Relaxed structures from a DFT study of Zr on Nb's site in Nb2O5 (C2/c)

They can include metastable forms and reference structures, such as a clean host or a free molecule. Learned potentials proposed many of the starting structures, and made any amorphous part.

A periodic cell (Nb19O50Zr, charge +1), relaxed in r2SCAN with forces of up to 0.24 eV/Å left:
70
Lattice="6.3972 -7.3394 0.0298 -7.8231 -2.4465 5.3619 -4.9713 -7.3394 -5.4214" pbc="T T T"
Nb -3.526 -11.039 -4.102
Nb -0.71 -13.593 -4.042
O -5.387 -6.992 -4.019
Zr -3.541 -6.199 -3.954
O -1.762 -10.128 -3.38
O -1.751 -14.999 -3.318
O -4.266 -9.525 -2.915
O 2.099 -11.908 -2.825
O -0.668 -12.435 -2.607
O -7.097 -10.035 -2.539
O -0.722 -7.589 -2.514
O -3.252 -11.924 -2.08
O 3.18 -9.4 -1.977
O -3.262 -6.987 -1.983
O -6.051 -12.584 -1.499
Nb -4.276 -13.356 -1.374
Nb -1.382 -10.976 -1.397
Nb -4.279 -8.556 -1.365
Nb 2.151 -10.938 -1.306
O 0.356 -10.2 -1.288
Nb -7.836 -8.539 -1.347
O -6.068 -7.792 -1.347
Nb 2.159 -6.063 -1.334
Nb -1.409 -6.047 -1.33
O 0.38 -5.329 -1.311
O -8.838 -11.971 -0.707
O -2.463 -9.459 -0.732
O 4.007 -6.919 -0.664
O -2.448 -4.515 -0.676
O -2.694 -14.473 -0.61
O -5.705 -14.813 -0.176
O -4.982 -10.081 -0.196
O -4.977 -5.157 -0.191
O 1.388 -2.712 -0.202
O 1.485 -7.548 -0.102
O -7.082 -14.431 -0.007
O -1.473 -12.041 0.091
O -7.769 -9.548 0.156
O -1.408 -7.078 0.166
O -1.41 -2.139 0.167
O -10.283 -10.163 0.553
O 2.637 -5.125 0.625
O -4.003 -12.637 0.673
O -3.951 -7.713 0.662
O -3.93 -2.777 0.714
O -6.772 -11.789 1.333
Nb -5.002 -11.065 1.346
Nb -8.562 -11.034 1.329
O -0.36 -9.373 1.304
Nb -2.156 -8.637 1.296
O -6.78 -6.906 1.278
Nb -8.565 -6.153 1.32
Nb -5.004 -6.183 1.307
O -0.334 -4.438 1.316
Nb -2.099 -3.648 1.324
Nb 1.385 -8.612 1.388
O -3.174 -10.162 1.994
O -9.55 -7.681 2.019
O -3.108 -5.253 1.975
O -5.692 -9.517 2.511
O -5.647 -4.661 2.498
O 0.662 -7.127 2.594
O -2.115 -7.63 2.806
O -8.514 -5.144 2.833
O -4.613 -6.992 3.349
O -4.638 -2.117 3.348
Nb -2.833 -6.002 3.86
Nb -2.836 -10.938 4.012
O -1.046 -10.221 4.013
Nb -5.679 -3.637 4.02

A periodic cell (Nb47O120Zr, charge +1), relaxed in r2SCAN with forces of up to 0.11 eV/Å left:
168
Lattice="-12.7944 0 -0.0595 -3.5454 7.3394 -10.813 -3.5454 -7.3394 -10.813" pbc="T T T"
O -17.386 -0.376 -21.071
O -7.51 0.346 -20.24
O -10.253 -0.362 -19.602
O -12.782 0.277 -19.156
O -15.657 -0.271 -18.799
O -11.758 -2.088 -18.277
O -18.175 0.366 -18.267
Nb -9.947 -1.206 -17.572
Nb -6.389 -1.206 -17.572
O -8.172 -0.467 -17.557
Nb -16.322 1.307 -17.636
Nb -12.751 1.272 -17.627
O -14.544 2.006 -17.618
O -17.371 -2.084 -16.976
O -17.363 2.817 -16.962
O -10.977 0.345 -16.947
O -13.506 -0.276 -16.487
O -7.102 -2.734 -16.411
O -7.094 2.18 -16.409
O -16.32 0.3 -16.096
O -9.93 2.696 -16.095
O -9.935 -2.18 -16.035
O -12.463 -2.801 -15.577
O -12.456 2.075 -15.58
O -6.062 -0.363 -15.535
O -15.267 -1.989 -14.967
Nb -17.025 -1.202 -14.971
Nb -13.487 -1.247 -14.953
O -8.89 -4.457 -14.89
Nb -10.683 -3.726 -14.897
Nb -7.119 -3.74 -14.891
O -8.87 0.449 -14.888
Nb -10.652 1.185 -14.915
Nb -7.088 1.186 -14.888
O -15.273 2.894 -14.929
Nb -17.052 3.632 -14.917
Nb -13.486 3.621 -14.927
O -11.676 4.52 -14.258
O -5.252 -2.808 -14.229
O -11.683 -0.373 -14.25
O -5.282 2.088 -14.212
O -14.207 0.271 -13.769
O -14.199 5.142 -13.765
O -14.241 -4.652 -13.7
O -7.782 -2.179 -13.718
O -7.8 2.723 -13.719
O -17.041 -5.16 -13.457
O -10.672 -2.738 -13.362
O -17.041 -0.262 -13.413
O -10.64 2.163 -13.378
O -17.041 4.619 -13.382
O -6.749 -4.527 -12.855
O -13.211 -2.101 -12.903
O -13.166 2.788 -12.883
O -6.766 0.35 -12.837
O -6.779 5.267 -12.829
Nb -4.955 -3.531 -12.353
O -16.004 -2.786 -12.342
Nb -11.386 -6.105 -12.207
Nb -7.808 -6.057 -12.184
O -9.607 -5.34 -12.194
Nb -14.217 -3.568 -12.232
Nb -11.357 -1.165 -12.232
Nb -7.8 -1.176 -12.189
O -9.583 -0.445 -12.195
Nb -14.193 1.256 -12.23
Nb -4.971 1.278 -12.174
O -15.977 1.99 -12.227
Nb -11.366 3.697 -12.208
Nb -7.798 3.716 -12.189
O -9.583 4.436 -12.195
Nb -14.199 6.131 -12.223
Nb -4.968 6.162 -12.171
O -12.395 0.347 -11.564
O -12.388 5.228 -11.569
O -12.619 -4.668 -11.487
O -5.999 -2.152 -11.498
O -5.997 2.81 -11.517
O -14.908 -0.29 -11.063
O -14.925 4.594 -11.066
O -15.654 -5.016 -11.032
O -8.545 -2.704 -11.036
O -8.518 2.169 -11.026
O -8.473 7.11 -10.986
O -4.25 -4.662 -10.797
O -11.33 -7.073 -10.678
O -11.415 -2.218 -10.732
O -4.963 0.267 -10.653
O -11.361 2.707 -10.676
O -4.984 5.173 -10.641
O -7.326 -5.135 -10.222
O -13.934 -2.85 -10.189
O -7.478 -0.363 -10.159
O -13.887 2.075 -10.183
O -7.499 4.535 -10.139
Nb -5.685 -6.256 -9.477
O -10.292 -4.435 -9.531
Nb -12.088 -3.712 -9.511
Nb -8.505 -3.698 -9.509
O -3.9 -1.988 -9.471
Nb -14.913 -1.263 -9.52
Nb -5.679 -1.241 -9.459
O -10.297 0.442 -9.51
Nb -12.081 1.177 -9.508
Nb -8.515 1.177 -9.498
O -3.912 2.897 -9.473
Nb -14.917 3.609 -9.532
Nb -5.695 3.627 -9.472
O -10.318 5.345 -9.537
Nb -12.13 6.077 -9.519
Nb -8.556 6.051 -9.486
Zr -14.923 -6.202 -9.42
O -13.105 -0.37 -8.866
O -13.116 4.524 -8.864
O -13.092 -5.239 -8.816
O -6.71 -2.78 -8.824
O -6.714 2.085 -8.824
O -9.226 -2.172 -8.35
O -2.874 -4.568 -8.267
O -2.843 0.282 -8.314
O -9.238 2.71 -8.331
O -2.834 5.163 -8.303
O -5.653 -5.118 -8.023
O -12.072 -2.716 -7.991
O -12.08 2.16 -7.976
O -5.658 -0.268 -7.926
O -5.685 4.609 -7.932
O -8.196 -4.538 -7.484
O -14.589 -2.071 -7.48
O -8.195 0.353 -7.455
O -14.604 2.804 -7.485
Nb -6.374 -3.639 -6.812
Nb -2.832 -3.599 -6.75
Nb -12.792 -1.179 -6.812
Nb -9.217 -1.194 -6.805
O -11.002 -0.463 -6.815
Nb -6.408 1.267 -6.773
Nb -2.841 1.265 -6.778
O -4.621 1.997 -6.771
Nb -12.803 3.708 -6.818
Nb -9.24 3.702 -6.801
O -11.017 4.437 -6.827
O -4.617 -2.866 -6.742
O -13.823 0.363 -6.173
O -7.42 -2.103 -6.129
O -7.431 2.808 -6.123
O -9.946 -2.734 -5.649
O -3.544 -0.274 -5.601
O -9.955 2.184 -5.617
O -12.789 -2.169 -5.28
O -12.788 2.717 -5.294
O -6.398 0.278 -5.243
O -8.921 -0.36 -4.764
O -2.515 -2.798 -4.694
O -2.525 2.086 -4.733
O -5.332 -1.983 -4.06
Nb -7.121 -1.277 -4.094
Nb -3.545 -1.26 -4.065
O -11.729 0.428 -4.132
Nb -13.512 1.158 -4.146
Nb -9.955 1.169 -4.096
O -1.742 -0.364 -3.396
O -8.162 2.088 -3.42
O -4.259 0.289 -2.896
O -7.129 -0.278 -2.551
O -9.639 0.334 -2.08
O -12.429 -0.458 -1.413
O -2.412 0.412 -0.704

A periodic cell (Nb19O50Zr, charge +1), relaxed in HSE06 with forces of up to 0.20 eV/Å left:
70
Lattice="6.3972 -7.3394 0.0298 -7.8231 -2.4465 5.3619 -4.9713 -7.3394 -5.4214" pbc="T T T"
Nb -3.504 -11.029 -4.077
Nb -0.734 -13.592 -4.035
O -5.427 -6.932 -3.998
Zr -3.556 -6.212 -3.933
O -1.744 -10.109 -3.379
O -1.75 -14.99 -3.314
O -4.23 -9.535 -2.844
O 2.117 -11.932 -2.743
O -0.72 -12.438 -2.64
O -7.131 -10.021 -2.615
O -0.76 -7.571 -2.593
O -3.268 -11.938 -2.081
O 3.175 -9.432 -1.985
O -3.275 -7.019 -2.002
O -6.039 -12.636 -1.517
Nb -4.256 -13.358 -1.377
Nb -1.388 -10.983 -1.401
Nb -7.854 -8.549 -1.374
Nb -1.412 -6.052 -1.353
Nb 2.17 -10.951 -1.284
O 0.358 -10.302 -1.286
Nb -4.265 -8.569 -1.345
O -6.073 -7.907 -1.34
Nb 2.184 -6.066 -1.312
O 0.385 -5.43 -1.317
O -8.8 -12.002 -0.718
O -2.457 -9.482 -0.721
O -2.436 -4.543 -0.674
O -2.664 -14.46 -0.626
O 4.004 -6.957 -0.644
O -5.7 -14.796 -0.148
O -7.083 -14.462 -0.063
O -4.948 -10.065 -0.125
O -4.935 -5.146 -0.106
O 1.449 -2.706 -0.134
O -1.501 -12.038 0.04
O 1.509 -7.547 -0.049
O -7.825 -9.559 0.08
O -1.448 -7.086 0.086
O -1.443 -2.158 0.098
O -10.289 -10.165 0.545
O 2.601 -5.133 0.638
O -4.01 -12.607 0.657
O -3.959 -7.686 0.66
O -3.933 -2.752 0.703
O -6.764 -11.675 1.343
Nb -8.575 -11.027 1.309
O -0.36 -9.264 1.304
Nb -2.174 -8.622 1.28
O -6.783 -6.805 1.289
Nb -5.002 -6.178 1.333
Nb -8.587 -6.144 1.296
O -0.329 -4.318 1.309
Nb -2.11 -3.642 1.306
Nb -4.985 -11.055 1.362
Nb 1.395 -8.603 1.393
O -3.164 -10.126 2.006
O -9.557 -7.648 2.008
O -3.095 -5.226 2.003
O -5.645 -9.526 2.585
O 0.703 -7.119 2.635
O -5.619 -4.682 2.57
O -2.129 -7.598 2.725
O -8.562 -5.127 2.757
O -4.658 -2.141 3.347
O -4.595 -7.019 3.361
Nb -2.808 -5.985 3.834
Nb -2.857 -10.948 4.001
O -1.05 -10.329 4.019
Nb -5.675 -3.643 4.036

A periodic cell (Nb19O50Zr, charge +1), relaxed in DD-RSH-CAM with forces of up to 0.23 eV/Å left:
70
Lattice="6.3972 -7.3394 0.0298 -7.8231 -2.4465 5.3619 -4.9713 -7.3394 -5.4214" pbc="T T T"
Nb -3.499 -11.02 -4.067
Nb -0.744 -13.592 -4.035
O -5.438 -6.905 -3.99
Zr -3.566 -6.211 -3.923
O -1.742 -10.101 -3.376
O -1.75 -14.987 -3.307
O -4.215 -9.541 -2.824
O -0.741 -12.436 -2.652
O 2.128 -11.945 -2.719
O -7.146 -10.014 -2.635
O -0.781 -7.561 -2.619
O -3.272 -11.946 -2.088
O 3.173 -9.444 -1.991
O -3.282 -7.03 -2.011
O -6.031 -12.657 -1.528
Nb -4.25 -13.36 -1.375
Nb -1.388 -10.989 -1.406
Nb -7.859 -8.558 -1.384
Nb -1.412 -6.058 -1.363
Nb 2.175 -10.96 -1.275
O 0.359 -10.342 -1.284
Nb -4.264 -8.577 -1.337
O -6.074 -7.948 -1.341
Nb 2.19 -6.072 -1.302
O 0.384 -5.469 -1.319
O -8.788 -12.011 -0.717
O -2.456 -9.491 -0.715
O -2.432 -4.552 -0.67
O -2.654 -14.457 -0.627
O 4.004 -6.967 -0.636
O -5.698 -14.793 -0.138
O -7.072 -14.467 -0.081
O -4.933 -10.056 -0.103
O -4.916 -5.137 -0.078
O 1.474 -2.702 -0.115
O -1.517 -12.041 0.022
O 1.524 -7.541 -0.029
O -7.847 -9.566 0.059
O -1.467 -7.093 0.059
O -1.459 -2.165 0.077
O -10.292 -10.163 0.54
O -4.013 -12.597 0.649
O 2.592 -5.134 0.639
O -3.961 -7.677 0.656
O -3.935 -2.742 0.697
O -6.763 -11.632 1.347
Nb -8.58 -11.02 1.299
O -0.362 -9.225 1.301
Nb -2.179 -8.612 1.272
O -6.783 -6.768 1.291
Nb -5.002 -6.173 1.344
Nb -8.594 -6.139 1.285
O -0.327 -4.275 1.308
Nb -2.11 -3.634 1.299
Nb -4.982 -11.049 1.37
Nb 1.395 -8.598 1.399
O -3.162 -10.111 2.014
O -9.563 -7.637 2.004
O -3.088 -5.216 2.013
O -5.624 -9.532 2.609
O 0.72 -7.123 2.65
O -5.601 -4.692 2.593
O -2.136 -7.585 2.702
O -8.585 -5.119 2.732
O -4.662 -2.149 3.344
O -4.588 -7.029 3.365
Nb -2.799 -5.986 3.825
Nb -2.862 -10.955 3.993
O -1.051 -10.371 4.019
Nb -5.674 -3.65 4.045
